Calculated properties

When LiMgN (alloy, Fm-3m) is measured, the band gap is 3.2 eV (photoacoustic spectroscopy). Calculations on LiMgN (lithium magnesium nitride) [Pnma, no. 62] with HSE06 yield a computed Eg (direct) of 3.48 eV and a computed band gap with SOC of 3.48 eV.
With r2SCAN+rVV10, we obtain for PuIn2LiBr6 [R-3, no. 148] a computed Eg (direct) of 1.04 eV and a computed band gap with SOC of 0.90 eV.
With HSE06, we obtain for CuMgScTe3 [P21/m] a computed Eg (direct) of 1.04 eV, a computed band gap with SOC of 0.79 eV and a computed min. direct gap (incl. SOC) of 0.90 eV.
With GW (G0W0@r2SCAN), we obtain for Sr(BrO3)2 (strontium bromate) [Cc, no. 9] a computed Eg (direct) of 7.60 eV, a Z_VBM of 0.78, a quasiparticle weight at the conduction band minimum of 0.83, a computed band gap with SOC of 7.56 eV and a computed min. direct gap (incl. SOC) of 7.56 eV.